P2 S6 Zr1 [P4$_2$/m] / r²SCAN / r²SCAN-calculated energy gap at 300 K: 1.68 eV
ZnO2 [Pa-3] / r²SCAN / r²SCAN-calculated energy gap at 300 K: 1.83 eV; vs measured: ZnO2 (Pa-3): band gap = 4.6 eV (nanostructure, optical absorption)